First-principles data

Formula, Symmetry, Case, experiment, Functional, Remark, Result
cubic perovskite VCaO3, -, -, -, PBE, doubtful, magnetic moment 0.00 Bohr magnetons per atom
Mo3WSeTe7, No. 156, (0001) in-plane biaxial strain of -1.5%, -, r²SCAN+rVV10, -, CBM effective mass 0.52 m0
InGaN2, Pmc21, -1.5% uniaxial strain along [010], "In0.5Ga0.5N (alloy, wurtzite, P63mc): band gap 1.75 eV (film, 295 K, optical absorption)", PBE, -, computed electronic band gap 0.62 eV
HfSn3O8, Cmmm, -, -, PBE, -, CBM effective mass 0.26 m0
IrCoW, No. 74, -, -, AM05, -, computed electronic band gap 0.00 eV
ScYLa2O6, No. 156, -, -, r²SCAN, -, heat of formation -3.71 eV/atom
ZnPbSSe, No. 156, -, -, PET-OMat-S (machine-learned potential), -, V/N 29.1 Å^3/atom
Nb3GeS4O, No. 187, -, -, CHGNet 0.3.0 (machine-learned potential), -, lowest q = 0 optical phonon frequency ν_opt (minus sign if imaginary) 72.68 cm-1
GaLi4BSb2, No. 166, P = 3 GPa, -, PBE, -, (V − V_0)/V_0 -7.066 %
SnO, -, 2D sheet, -, PBE, -, VBM depth below vacuum 5.26 eV
HfLaNO2, No. 51, P = 6 GPa, -, MACE-MPA-0+D3(BJ) (machine-learned potential), -, V/N 13.5 Å^3/atom
VMnZn, Ama2, -, -, PET-OMat-S (machine-learned potential), -, V/N 13.2 Å^3/atom